Ga2AlAs3 (Cmc2_1), ordering with Cmc21 symmetry, 33% of pairs unlike / HSE06 / lattice constant a 4.005 Å / lattice constant b 20.80 Å / lattice constant c 6.589 Å / density 4.735 g/cm³ / mean distance to the nearest neighbour 2.454 Å
PdPt5 (C2/m), under uniaxial strain of -0.75% in the [010] direction / r2SCAN / lattice constant a 12.17 Å / lattice constant b 2.759 Å / lattice constant c 5.584 Å / density 19.67 g/cm³ / mean distance to the nearest neighbour 2.759 Å / shortest distance from Pt to its first shell of neighbours 2.759 Å
Pd3C (P6_322) / r2SCAN / lattice constant a 5.045 Å / lattice constant c 4.770 Å / density 10.46 g/cm³ / mean distance to the nearest neighbour 2.068 Å
V5S4 (I4/m), under uniaxial strain of -0.5% in the [001] direction / r2SCAN / lattice constant a 8.945 Å / lattice constant c 3.152 Å / density 5.043 g/cm³ / mean distance to the nearest neighbour 2.340 Å / shortest distance from V to its first shell of neighbours 2.320 Å / longest distance from V to its first shell of neighbours 2.615 Å; vs observed: unstrained V5S4 (I4/m): a = 8.988, c = 3.224 Å (diffraction)
CeAuGe (P6_3mc) / PBEsol / lattice constant a 4.401 Å / lattice constant c 7.780 Å / density 10.43 g/cm³ / mean distance to the nearest neighbour 2.739 Å / shortest distance from Au to its first shell of neighbours 2.565 Å / longest distance from Au to its first shell of neighbours 2.565 Å; vs observed: a = 4.457, c = 7.91 Å (NdPdSb type)
hexagonal chromium heminitride, at 8 GPa / r2SCAN / lattice constant a 4.724 Å / lattice constant c 4.349 Å / density 6.993 g/cm³ / mean distance to the nearest neighbour 1.900 Å / shortest distance from N to its first shell of neighbours 1.893 Å / longest distance from N to its first shell of neighbours 1.923 Å; vs observed: Cr2N (P-31m) at ambient pressure: a = 4.8, c = 4.472 Å (N sites partially disordered); Cr2N (hexagonal, P-31m) at ambient pressure: density 6.51 g/cm³ (theoretical)
KScRu2O6 (P4/mmm), at 6 GPa / r2SCAN / lattice constant a 3.893 Å / lattice constant c 7.383 Å / density 5.673 g/cm³ / mean distance to the nearest neighbour 2.049 Å / shortest distance from K to its first shell of neighbours 2.752 Å / longest distance from K to its first shell of neighbours 2.936 Å
Sr2MgGa2As4 (C2/m) / r2SCAN / lattice constant a 15.61 Å / lattice constant b 4.004 Å / lattice constant c 7.332 Å / density 4.896 g/cm³ / mean distance to the nearest neighbour 2.648 Å / β of the conventional cell 109.0 °